DFT results

Task: estimate the PBE result for a two-dimensional crystal of WMoS4.
Answer: computed direct band gap 1.701 eV

Task: estimate the r2SCAN+rVV10 result for C in R-3m.
Answer: cell volume per atom 9.0 Å3/atom
Experiment gives C (Fd-3m) a volume of 5.67 Å³/atom (323 K, diffraction).

Q: What does HSE06@PBE give for trigonal ZrMoTeO8 in P3m1?
A: The computed band gap is 4.94 eV.

Q: What does PBE give for a two-dimensional crystal of SbBiSe2Te (remark: doubtful)?
A: The EA is 4.16 eV.

Q: What does r2SCAN give for hexagonal PtBi in P6_3/mmc (on the lattice of MnBi)?
A: The frequency of the lowest Γ-point optical mode (negative values denote imaginary frequencies) is 54.91 cm⁻¹.

Task: estimate the PBEsol result for monoclinic TiSi2O6 in C2 (-1% biaxial strain in the (100) plane).
Answer: a-axis lattice constant 9.428 Å, lattice parameter b 4.915 Å, c lattice constant 5.630 Å, mass per unit volume 2.547 g/cm³, mean nearest-neighbour distance 1.646 Å and smallest first-neighbour distance of oxygen 1.625 Å

Task: estimate the PBEsol result for monoclinic NaLiAl2O4 in C2/m (+1.2% shear strain between [001] and [010]) (remark: without LO-TO splitting).
Answer: top zone-centre optical mode 688 cm⁻¹

Q: What does rev-vdW-DF2 give for monoclinic SnReS4 in P2/m?
A: The density of states within about 0.2 eV of the Fermi energy is 0.626 states/eV per atom.

Task: estimate the PBEsol result for monoclinic ScGa3Al4N8 in Cm (remark: doubtful).
Answer: m_h* (harmonic average over directions) 1.354 mₑ

Task: estimate the r2SCAN result for tetragonal Co2NiSi6 in I4/mmm (-2.4% biaxial strain in the (001) plane).
Answer: density of states within about 0.2 eV of the Fermi energy 0.232 states/eV per atom, E_strain 11.10 meV atom⁻¹ and avg. in-plane stress (+ = tension) -6.079 GPa

Q: What does r2SCAN give for RuCo3Si8 in R-3m (at 4 GPa)?
A: The cell volume per atom is 12.8 Å3/atom.

Task: estimate the optB88-vdW result for orthorhombic ZrPtSi in Pnma (+3.6% shear strain between [001] and [010]).
Answer: computed band gap 0.00 eV

Task: estimate the MACE-MPA-0 (machine-learned potential) result for orthorhombic TiTaSi2 in Pmm2 (remark: without LO-TO splitting).
Answer: top zone-centre optical mode 345 cm⁻¹

Task: estimate the PBE+U result for TiSiO4 in C2 (remark: doubtful).
Answer: electron effective mass m* 8.49 mₑ

Q: What does HSE06@PBE give for Ag2SnWO6 in R-3?
A: The computed direct band gap is 3.822 eV.

Q: What does PBE give for orthorhombic TaIr3O8 in Cmmm?
A: The maximum distance from Ir to its first-shell neighbors is 2.082 Å.